Simulation summary

crystal	symmetry	system	method	remark	result	experimental value
threefold vacancy beside Sc in HfO2 at Δμ(O) = −1 eV	-	-	VASP (PBEsol, Makov-Payne)	-	first-electron trap depth 1.11 eV; relaxation energy E_rel of the first electron 1.04 eV; binding energy (BE) 0.920 eV	-
Si: the Si(001) surface with 2 P, 1 Si and 1 H added, structure e33028	-	-	our DFT code (PBEsol)	-	energy referenced to the starting point -2.94 eV	-
AuBe5-type UNi5	-	-	r2SCAN	-	E_form -0.21 eV/atom	formation enthalpy -237.2 kJ/mol (295 K, solution calorimetry in liquid aluminium)
orthorhombic FeOCl	#59	-	r2SCAN+U+rVV10	-	largest local moment 3.89 μ_B; magnetic polarization J 0.00 T; FM stabilisation energy against the most favourable competing order -112 meV per magnetic atom	-
ScAu2In	Fm-3m	(111) surface	r2SCAN+rVV10	-	electron work function 4.54 eV	-
ScInF6	P2/c	(001) surface, against: InP	r2SCAN+rVV10	-	depth of the valence band maximum below the vacuum level in semilocal DFT 9.69 eV; semi-local DFT electron affinity (EA) 3.28 eV	-
CN|Ge1Si1Ge4|CN with 20×10¹² electrons per cm²	-	-	our DFT code (LDA, rigid bands)	-	ΔEg (Stark) -135 meV	-
scheelite-type PbThV2O8	#82	-	r2SCAN	-	density 6.94 g/cm³; cohesive energy (E_coh) 6.22 eV/atom	-
cubic K2HfCl6	#225	-	evGW0	-	theoretical energy band gap 7.43 eV	-
monoclinic PoOI2	#11	-	r2SCAN+rVV10	-	theoretical minimum direct band gap 2.23 eV	-
hexagonal Sr3Ca3IrPt2	#189	-	r2SCAN	-	magnetic moment 0.00 μB per atom	-
trigonal Ti4NbSn3	#162	-	r2SCAN	-	atomic volume 19.3 Å3/atom	-
Ge in Si(001) at +1% strain under Te at Δμ = −0.3 eV	-	-	VASP (PBE)	-	γ_surf 0.410 J m⁻²; distance to the nearest phase transition 0.80 eV; E_seg -0.0251 eV	-
rhombohedral Sc6WO12	#148	-	r2SCAN	-	atomic volume 11.3 Å3/atom	volume 11.64 Å³/atom (diffraction)
hexagonal LaAlSi	#187	-	r2SCAN	-	density 4.65 g/cm³; formation energy with respect to competing phases 12 meV per atom; cohesive energy (E_coh) 4.80 eV/atom; total DOS at the Fermi energy 0.23 per eV per atom	-
ThPt	Pm-3m	(221) surface	PBE	perhaps lowered by a distortion	surface energy per unit area 0.97 J m⁻²	-
hexagonal Ba3ScPo2Se3(10-10) slab	#193	-	r2SCAN+rVV10	-	electron work function 2.17 eV	-
orthorhombic Li2NH	#62	-	r2SCAN+rVV10	-	atomic volume 8.1 Å3/atom	-
orthorhombic TlAgTe	#62	-	r2SCAN+rVV10	-	minimum swap energy ΔE_swap over pairs of unlike atoms 1.29 eV	-
cubic PaPd2Sn	#225	-	r2SCAN	-	largest local moment 0.60 μ_B; magnetic polarization J 0.11 T; absolute spin polarisation at the Fermi level 12 %; FM stabilisation energy against the most favourable competing order 16 meV per magnetic atom	-
MoS2–WS2 alloy (50% WS2) doped with Nb to 10^20.63 cm⁻³, grown at 900 °C, anion share 0.75 and a hydrogen partial pressure of 10^−3.5 bar, with a post-growth anneal at 425 °C	-	-	our DFT code (r2SCAN)	hydrogen from H2 or its compound with the anion, whichever gives it the lower chemical potential; in holes, at the solubility limit	log10 of the doping limit in cm⁻³ 20.72	-
triclinic BiTaO4	-	-	r2SCAN	-	ε_elec from r2SCAN 5.57	-
tetragonal BaRh2Pb2(001) slab	#139	alternate slab termination	PBE	-	surface energy per unit area 0.56 J m⁻²	-
550 °C-grown SnSe + 20% SnS alloy (anion share 1, Na dopant at 10^19.6 atoms/cm³)	-	-	VASP (PBEsol)	-	log10 of the hole concentration in cm⁻³ 20.17; log10(compensating charge concentration [cm^-3]) 13.74; solid solubility as log10(atoms/cm³) 20.67; dopant chemical potential relative to saturation -0.337 eV	-